Li4AlOsO6 (space group C2) by r2SCAN -> formation energy -2.19 eV atom⁻¹
monoclinic LiGd2AsO6 (space group P21/c, monoclinic) by PBE -> largest atomic magnetic moment 6.81 μB, magnetization 0.00 T, ferromagnetic stabilization energy relative to the lowest competing magnetic order -3 meV per magnetic atom
TiSnF8 (space group P2) by HSE06 -> theoretical bandgap 6.30 eV
trigonal Sr3P2S8 (space group P-3m1, trigonal) by r2SCAN+rVV10 -> volume 23.4 Å3/atom
hexagonal LiLu2Os3 (space group P63/mmc, hexagonal), no spin by r2SCAN -> density 15.09 g/cm3, cohesive energy Ec 6.03 eV atom⁻¹, density of states at the Fermi energy 0.74 per eV per atom
monoclinic Mo2SeS3 (space group P21/m, monoclinic) by r2SCAN+rVV10 -> formation energy -0.93 eV atom⁻¹
tetragonal Rb2NiCoCl6 (space group P4/mmm, tetragonal) by r2SCAN+U+rVV10 -> volume 23.0 Å3/atom
PbBr2 (space group Fm-3m) by HSEsol -> volume 32.1 Å3/atom; vs measured: PbBr2 (Pnma): volume = 30.34 Å³/atom (diffraction)
triclinic Rb3As7 (space group P-1, triclinic) by DD-RSH-CAM with spin-orbit coupling -> theoretical lowest direct band-to-band transition energy minus band gap in DD-RSH-CAM 0.00 eV
rhombohedral KAu3S2 (space group R-3m, rhombohedral) by r2SCAN+rVV10 -> formation energy -0.42 eV atom⁻¹
triclinic S2O3Cl4 (space group P1, triclinic) by r2SCAN+D4 -> density 2.18 g/cm3
orthorhombic Cs2Au2ICl5 (space group Pmm2, orthorhombic) by r2SCAN -> theoretical direct band gap 0.44 eV
orthorhombic CsAuS (space group Cmcm, orthorhombic) by r2SCAN+rVV10 -> net spin moment 0.00 μB per atom
orthorhombic MnFe2O4 (space group Pmma, orthorhombic) by r2SCAN (remark: the magnetic order is undecided) -> largest atomic magnetic moment 3.68 μB, magnetization 0.63 T, magnitude of the spin polarization at the Fermi level 30 %, ferromagnetic stabilization energy relative to the lowest competing magnetic order -247 meV per magnetic atom; vs measured: MnFe2O4 (Fd-3m): saturation magnetisation = 0.52 T (298 K); MnFe2O4 (spinel, Fd-3m): ordered moment = 4.6 μB (powder, for Mn, 4.2 K, mean over tetrahedral A site, about 81% Mn, rest Fe, neutron diffraction)
rhombohedral RbNbN2 (space group R-3m, rhombohedral) by PBE -> theoretical bandgap 0.81 eV
hexagonal ScNiSi (space group P63/mmc, hexagonal) by r2SCAN -> density 4.90 g/cm3, cohesive energy Ec 5.27 eV atom⁻¹, density of states at the Fermi energy 0.46 per eV per atom